MgTe (Fm-3m), +1% uniaxial strain along [111] by PBE+D3(BJ) → a-axis length 5.884 Å, ρ 4.954 g/cm3, nearest-neighbor distance averaged over all atoms 2.942 Å, d_min(Te–first shell) 2.942 Å, longest Te–X distance (X = first-shell neighbor) 2.942 Å, avg. transverse strain ε_T -0.241 % [lab value: unstrained MgTe (wurtzite, P63mc): density = 3.85 g/cm³]
LaFeO3 (R-3c), at 4 GPa by DFT-PBE → DOS within ~0.2 eV of E_F 0.533 states/eV per atom, spin polarization around the Fermi energy -64.70 %, largest local spin magnetic moment μ_spin 2.402 μB [lab value: LaFeO3 (Pnma) at ambient pressure: ordered moment = 4.6 μB (for Fe)]
vacancy-ordered double perovskite Cs2SnCl6 (Fm-3m) by DFT-r2SCAN (remark: without LO-TO splitting) → highest-frequency Γ mode without LO–TO splitting 299 1/cm [lab value: highest zone-centre phonon = 308 cm⁻¹ (vacancy-ordered double perovskite, powder, Raman spectroscopy)]
zirconium silicate (Imm2, no. 44), +2.4% shear, axes [100] and [001] by DFT-PBE → energy relative to the unstrained structure 0.723 meV atom⁻¹, shear stress σ_s 0.422 GPa
chromium(III) telluride (R-3, no. 148) by PBE+D2 → DOS within ~0.2 eV of E_F 0.303 states/eV per atom, spin polarization around the Fermi energy 83.27 %, largest local spin magnetic moment μ_spin 3.133 μB [lab value: Cr2Te3 (P-31c): ordered moment = 2.78 μB (for Cr, the largest of three Cr sites, by neutron scattering, on a single crystal)]
C15 ScAl2 (Fd-3m), +1.5% biaxial strain in the (001) plane by WC → DOS within ~0.2 eV of E_F 0.621 states/eV per atom, energy relative to the unstrained structure 5.440 meV atom⁻¹, mean biaxial stress (tension positive) 3.119 GPa
GdGaGe (P-6m2) by DFT-PBEsol → ⟨v_F⟩ 5.420 10⁵ m/s, largest local spin magnetic moment μ_spin 7.067 μB
27R-silicon carbide, -2.4% strain applied along the [1-100] axis by DFT-PBEsol → a-axis length 3.029 Å, unit cell dimension c 68.16 Å, ρ 3.270 g/cm3, nearest-neighbor distance averaged over all atoms 1.863 Å, d_min(Si–first shell) 1.863 Å, longest Si–X distance (X = first-shell neighbor) 1.892 Å [lab value: unstrained SiC (27R, R3m): a = 3.08, c = 68 Å, density = 3.21 g/cm³]
Mg5Zn3Se8 (R3m) by MACE-MPA-0 (machine-learned potential) (remark: without LO-TO splitting) → highest-frequency Γ mode without LO–TO splitting 328 1/cm
Au-Al-Sn compound Au4Al5Sn3 (P-42m, no. 111) by r2SCAN+SOC → DOS within ~0.4 eV of E_F 0.283 states/eV per atom
orthorhombic magnesium silicon nitride (Pna2_1, no. 33), +3.6% shear, axes [001] and [010] by DFT-PBEsol → reciprocal of the direction-averaged inverse hole effective mass 1.374 m₀, energy relative to the unstrained structure 5.252 meV atom⁻¹, shear stress σ_s 4.380 GPa
wurtzite zinc telluride (P6_3mc, no. 186), -2% strain applied along the [0001] axis by DFT-PBEsol → calculated minimum direct band gap 1.307 eV [lab value: ZnTe (P63mc): band gap = 2.3 eV (nanostructure, micro-photoluminescence of single nanowires at room temperature)]
CaPbHf2O6 (P4/mmm) by PBE0@PBE → calculated electronic band gap 5.16 eV
rhenium boride (Re3B) (Cmcm, no. 63), external pressure of 5 GPa by DFT-PBEsol → calculated electronic band gap 0.00 eV [lab value: Re3B (Cmcm) at ambient pressure: band gap = 0 eV (a metal, no gap)]
potassium indium telluride (KInTe2) (I4/mcm, no. 140) by DFT-PBEsol (remark: doubtful) → orientationally averaged electronic relative permittivity ε_r,∞ 8.188, static refractive index n(0) averaged over directions 2.861
HgZnSeTe (R3m), on the lattice of CdZnSeTe by DFT-PBEsol → lowest optical-branch frequency at the BZ center (negative for an imaginary mode) 16.16 1/cm
ordered GaSe0.5S0.5 (P3m1, no. 156), -3% equibiaxial strain in (0001) by optB88-vdW → reciprocal of the direction-averaged inverse hole effective mass 0.352 m₀
Cu2GaAlTe4 (I-4) by DFT (LDA) → reciprocal of the direction-averaged inverse hole effective mass 0.121 m₀
yttrium scandate (P3m1, no. 156) by DFT-HSE06 → calculated minimum direct band gap 5.826 eV
ordered Cd0.5Zn0.5S0.5Se0.5 (Pmm2, no. 25), uniaxial [001] strain of +1.6%, laterally clamped by PET-MAD-S 1.6 (machine-learned potential) (remark: without LO-TO splitting) → highest-frequency Γ mode without LO–TO splitting 270 1/cm
AuScF4 (Cmmm) by PBE+D3(BJ) (remark: without LO-TO splitting) → highest-frequency Γ mode without LO–TO splitting 491 1/cm
ordered In0.5Al0.5P0.5Sb0.5 (R3m, no. 160), +2% equibiaxial strain in (0001) by DFT-PBEsol → V/N 28.0 A^3/atom
Ga3Al3As5Sb (Cm, no. 8), ε_biax = +2% in the (001) plane, all other strains zero by PBE+D3(BJ) → conduction-band effective mass 0.04 m₀
ordered In0.5Ga0.5As (P3m1, no. 156), -0.75% equibiaxial strain in (11-20) by DFT-r2SCAN → out-of-plane strain ε_⊥ for the (11-20) orientation 0.503 %